Simulation summary

[evGW0 from r²SCAN] chalcopyrite magnesium silicon diphosphide: least direct gap by evGW0 = 2.43 eV [experimental value: band gap 2.34 eV (chalcopyrite, UV-vis-NIR transmittance)]
[evGW0 from r²SCAN] zirconium orthosilicate (I41/amd, #141): least direct gap by evGW0 = 7.99 eV
[evGW0 from r²SCAN] ZnSnAsP (Cc, #9): least direct gap by evGW0 = 1.21 eV
[evGW0 from r²SCAN] Mg6Se5S (C2/m, #12): least direct gap by evGW0 = 3.92 eV
[evGW0 from r²SCAN] Nowotny–Juza lithium zinc nitride: least direct gap by evGW0 = 2.18 eV [experimental value: band gap 1.91 eV (at an unstated temperature)]
[evGW0 from r²SCAN] chalcopyrite ZGP: least direct gap by evGW0 = 2.17 eV [experimental value: smallest direct gap 2.37 eV (chalcopyrite, 298 K)]
[evGW0 from r²SCAN] chalcopyrite zinc tin diphosphide: least direct gap by evGW0 = 1.75 eV [experimental value: band gap 1.68 eV]
[evGW0 from r²SCAN] monoclinic gallium sesquisulfide: least direct gap by evGW0 = 3.55 eV [experimental value: band gap 3.05 eV (monoclinic, single crystal, 300 K, thermoreflectance)]